BN (space group F-43m) by HSE06 => calculated band gap 5.8 eV [experimental value: band gap 6.4 eV (zincblende, 300 K, indirect)]
Y2PtAl8 (space group P4/mmm, No. 123) by r²SCAN => unscreened plasma energy of free electrons 4.92 eV, least unscreened plasma energy over polarisations 2.96 eV, lowest plasmon 15.44 eV, sunlight absorbed by an opaque piece 41 %, daylight through a 10 nm film 18 %, width of hyperbolic range 0.00 eV
HgSe (space group P63/m, No. 176) by r2SCAN+rVV10 => volume 35 Å³/atom [experimental value: HgSe (F-43m): volume 28.07 Å³/atom (diffraction)]
CaMnTi2N4 (space group Cmcm) by r²SCAN => resistivity times mean free path along worst axis 57.3 ×10⁻¹⁶ Ω m²
Ag(O2)F2 (space group C2/m) by r2SCAN+rVV10 => largest spin moment within a sphere 0.56 μB
SrLaNi10 (space group Pmmm, No. 47) by r²SCAN => states at the Fermi level per eV per atom of its element (Sr 4d) 0.18, states at the Fermi level per eV per atom of its element (La 5d) 0.21, states at the Fermi level per eV per atom of its element (La 4f) 0.045, states at the Fermi level per eV per atom of its element (Ni 3d) 0.70
YVRu2 (space group P4/mmm, No. 123) by r²SCAN => field gradient Vzz (Ru) 2.59 ×10²¹ V/m², field gradient's asymmetry (Ru) 0.00, quadrupole coupling size (Ru) 28.8 MHz, highest NQR line (Ru) 8.65 MHz
Li3FeP8O24 (space group C2) by r2SCAN+U => formation energy -2.3 eV/atom
Cs2Rb2BeSb2 (space group R-3m, No. 166), 121Sb Mössbauer effect by r2SCAN+rVV10 => isomer shift against InSb (Sb) 1.07 mm/s, quadrupole coupling (Sb) 1.37 mm/s, field gradient Vzz (Sb) -3.12 ×10²¹ V/m², field gradient's asymmetry (Sb) 0.00
YRu4B4 (space group I41/acd, No. 142) by r²SCAN => colour CIELAB (L*) 80, colour CIELAB (a*) -1, colour CIELAB (b*) 3, colour CIELAB (C*) 3
HfZr3Cu4 (space group Cm, No. 8) by r²SCAN => density 8.52 g/cm³
Ce2Ni5Zn2 (space group R-3m, No. 166) by r²SCAN => magnetisation 0.093 T, spin polarisation at Fermi level 47 %